Crystal; Symmetry; Case; experiment; Method; Remark; Result
BaPdCdGa; R3m, #160; -; -; r2SCAN+SOC; -; energy of formation -0.5 eV/atom
3R-CuInO2; -; shear strain of +3.6% between the [0001] and [1-100] directions; -; r2SCAN; -; "energy relative to the unstrained cell 1.037 meV/atom; shear stress 0.675 GPa"
YSF; P-6m2, #187; using the YSeF cell parameters; -; LDA; -; calculated band gap 1.7 eV
Au3LiZn2; P4/mmm, #123; -; -; HISS; -; density of states within about 0.4 eV of the Fermi level 0.217 states/eV per atom
Ti6PtGa; Pm-3, #200; -; -; PET-MAD-S 1.6 (machine-learned potential); -; volume 16 Å³/atom
ScAlPAs; R3m, #160; -; -; r2SCAN; -; lowest optical phonon at the zone centre (negative if imaginary) 34.51 cm⁻¹
VRu2Zn; P4/mmm, #123; -0.5% uniaxial strain parallel to [110]; -; vdW-DF-cx; -; calculated band gap 0.0 eV
Ca2SiAl; Cmcm, #63; -; -; HSE06; without LO-TO splitting; top optical phonon 341 cm-1
Ti2RhAl3; P3m1, #156; -; -; MS-PBEl; -; energy of formation -0.3 eV/atom
B7N4P3; I-4m2, #119; -; -; PET-OMat-S (machine-learned potential); -; bulk modulus 239 GPa
Sn2GeSTe2; P3m1, #156; -; -; HSEsol; -; calculated band gap 0.5 eV
ordered SnZnS1.5Se0.5; P3m1, #156; -; -; HSE06; -; "density 4.071 g/cm³; mean distance to the nearest neighbour 2.488 Å; lattice constant a 3.903 Å; lattice constant c 16.80 Å; mean distance from the Sn site to its 4 nearest neighbours 2.929 Å"
Mo2Pd5Ir; Amm2, #38; -; -; r2SCAN; -; longest distance from Mo to its first shell of neighbours 2.789 Å
BaAu2Zn2; I4/mmm, #139; -; -; PBEsol; without LO-TO splitting; top optical phonon 155 cm-1
SnSi3; Pmmn; -1.5% uniaxial strain along [010]; -; GFN1-xTB (tight binding); -; volume 24 Å³/atom
NaTlCdSe2; C2/m, #12; using the NaTlCdTe2 cell parameters; -; HLE16; -; calculated smallest direct gap 2.154 eV
beta-Ga2O3; C2/m, #12; under biaxial strain of -1.5% in the (010) plane; unstrained Ga2O3 (β, C2/m): smallest direct gap = 4.9 eV (ARPES); DD-r2SCANH; -; calculated smallest direct gap 5.659 eV
MgO2; Immm; -; MgO2 (Pa-3): optical gap = 4.41 eV (nanostructure, UV-Vis absorption); DD-RSH-CAM; -; calculated smallest direct gap 8.380 eV
SrCaLaTaO6; Cm, #8; -; -; mBJ; -; calculated band gap 4.9 eV
NaCaAsO4; I-4; -; -; r2SCAN; -; "density 2.743 g/cm³; mean distance to the nearest neighbour 1.868 Å; lattice constant a 5.562 Å; lattice constant c 7.907 Å; mean distance from the Ca site to its 4 nearest neighbours 2.262 Å"
CuSb2; Pnnm, #58; -; -; SCAN+rVV10; -; density of states within about 0.2 eV of the Fermi level 0.442 states/eV per atom
Zr3S2Se4; P-3m1; +2% biaxial strain in the (0001) plane; -; r2SCAN+D3(BJ); -; "energy relative to the unstrained cell 8.743 meV/atom; mean in-plane stress, positive in tension 2.758 GPa"
BaSn2S3; C2/c; -; -; PBEsol; -; energy of formation -1.0 eV/atom
wurtzite-stannite Cu2ZnSiS4; -; under biaxial strain of -0.75% in the (001) plane; -; PBEsol; without LO-TO splitting; top optical phonon 517 cm-1
ordered Cd0.375Hg0.625S0.75Se0.25; P3m1, #156; -; -; r2SCAN; -; "density 6.585 g/cm³; mean distance to the nearest neighbour 2.571 Å; lattice constant a 4.222 Å; lattice constant c 27.62 Å; mean distance from the Hg site to its 4 nearest neighbours 2.589 Å"
ordered Sn0.5Ge0.5; R-3m, #166; under biaxial strain of +2% in the (0001) plane; -; SCAN; -; "density of states within about 0.2 eV of the Fermi level 0.174 states/eV per atom; mean Fermi velocity 5.113 10⁵ m/s"
ordered NaAl0.5Ga0.5S2; I-42m, #121; -; -; vdW-DF-C09; -; volume 19 Å³/atom
ordered Hg0.2Zn0.8Te; R3m, #160; under 0.5 GPa pressure; -; HSE06; -; calculated band gap 1.3 eV
K2NaLiSSe; Pmm2; -0.5% biaxial strain in the (100) plane; -; r2SCAN; -; "lowest optical phonon at the zone centre (negative if imaginary) 81.46 cm⁻¹; mean electronic relative permittivity 3.461; long-wavelength refractive index (mean over directions) 1.860"
Ba2RuZnO6; Fm-3m, #225; -; -; PBEsol; not the ground state; "density of states within about 0.2 eV of the Fermi level 0.515 states/eV per atom; spin polarisation near the Fermi level 86.34 %; shear modulus (Hill average) 61.51 GPa; Young's modulus (Hill average) 161.2 GPa; largest spin moment on one atom 1.024 μB; Poisson's ratio (Hill average) 0.310"
MgIn2O4; Cmcm; -; -; MACE-MPA-0 (machine-learned potential); -; energy of formation -1.9 eV/atom
NaAgGa2S2Te2; C2, #5; -; -; HSE06; -; mean electron mass 0.18 m_e